{"compound": "InCo3BiS2", "space_group": "#166", "method": "PBEsol", "total magnetic moment per atom [μ_B/atom]": 0.12}
{"compound": "CuV2S4", "space_group": "#227", "system": "at 1.5 GPa", "method": "vdW-DF-cx", "total magnetic moment per atom [μ_B/atom]": 0.39}
{"compound": "FeCoZnSi", "space_group": "#216", "system": "at 6 GPa", "method": "PBE", "total magnetic moment per atom [μ_B/atom]": 0.90}
{"compound": "MnVS4", "space_group": "#187", "method": "PBE+D3(BJ)", "total magnetic moment per atom [μ_B/atom]": 0.25}
{"compound": "CrSSe", "space_group": "#156", "system": "+0.5% biaxial strain in the (0001) plane", "method": "rev-vdW-DF2", "total magnetic moment per atom [μ_B/atom]": 0.71}
{"compound": "CoPdPt", "space_group": "#107", "method": "LAK", "total magnetic moment per atom [μ_B/atom]": 0.89}
{"compound": "WTiS2Te2", "space_group": "#187", "method": "LDA", "total magnetic moment per atom [μ_B/atom]": 0.00}
{"compound": "FeNbS4", "space_group": "#187", "system": "+4.5% biaxial strain in the (0001) plane, other dimensions held", "method": "vdW-DF2", "total magnetic moment per atom [μ_B/atom]": 0.30}
{"compound": "Ca2MnFeSi2", "space_group": "P-4m2", "system": "+6.75% shear strain between [001] and [100]", "method": "PBE", "total magnetic moment per atom [μ_B/atom]": 0.54}
{"compound": "MnFe2Al", "space_group": "I4/mmm", "system": "+2% biaxial strain in the (100) plane", "method": "PBEsol", "total magnetic moment per atom [μ_B/atom]": 0.00, "lab value": "unstrained MnFe2Al (Fm-3m): saturation moment per atom 0.395 μB (magnetization)"}
{"compound": "full-Heusler Ru2MnSn", "method": "LDA", "remark": "not the ground state", "total magnetic moment per atom [μ_B/atom]": 0.77}
{"compound": "Fe5Co2PdNi2", "space_group": "#123", "system": "-1.5% uniaxial strain along [001]", "method": "PBE", "total magnetic moment per atom [μ_B/atom]": 1.88}
{"compound": "Mn3SnN", "space_group": "R-3m", "system": "+0.8% biaxial strain in the (0001) plane", "method": "PBE", "total magnetic moment per atom [μ_B/atom]": 0.00, "lab value": "unstrained Mn3SnN (perovskite, Pm-3m): saturation moment per atom 0.396 μB (ferromagnetic, per Mn atom)"}
{"compound": "Ba2TiVO6", "space_group": "#123", "method": "r2SCAN", "total magnetic moment per atom [μ_B/atom]": 0.10}
{"compound": "Mn3Co3Pt2", "space_group": "#99", "system": "+2% biaxial strain in the (001) plane", "method": "LDA", "remark": "not the ground state", "total magnetic moment per atom [μ_B/atom]": 2.02}
{"compound": "Ru3Co2NiCu2", "space_group": "#21", "method": "PBEsol", "total magnetic moment per atom [μ_B/atom]": 0.30}
{"compound": "FeSb2", "space_group": "I4/mcm", "system": "+0.5% uniaxial strain along [001]", "method": "PBEsol", "total magnetic moment per atom [μ_B/atom]": 0.00}
{"compound": "ZnMn3O7", "space_group": "#148", "system": "+1% biaxial strain in the (0001) plane", "method": "PBEsol", "total magnetic moment per atom [μ_B/atom]": 0.82}
{"compound": "CoCu", "space_group": "#221", "method": "PBE", "total magnetic moment per atom [μ_B/atom]": 0.75}
{"compound": "MnZnSb2O7", "space_group": "#5", "system": "-1.6% uniaxial strain along [010]", "method": "LDA", "total magnetic moment per atom [μ_B/atom]": 0.45}
{"compound": "Na2MnCoAs2", "space_group": "#115", "system": "-0.8% biaxial strain in the (110) plane", "method": "PBEsol", "remark": "doubtful", "total magnetic moment per atom [μ_B/atom]": 0.23}
{"compound": "Na4FeO3", "space_group": "#9", "system": "+1% uniaxial strain along [001]", "method": "PBEsol", "total magnetic moment per atom [μ_B/atom]": 0.50}
{"compound": "Fe7Pt8Ni", "space_group": "#65", "system": "at 8 GPa", "method": "PBEsol", "total magnetic moment per atom [μ_B/atom]": 1.43}
{"compound": "TaCrN2", "space_group": "P3m1", "system": "on the lattice of TaNbN2", "method": "PBE", "total magnetic moment per atom [μ_B/atom]": 0.42}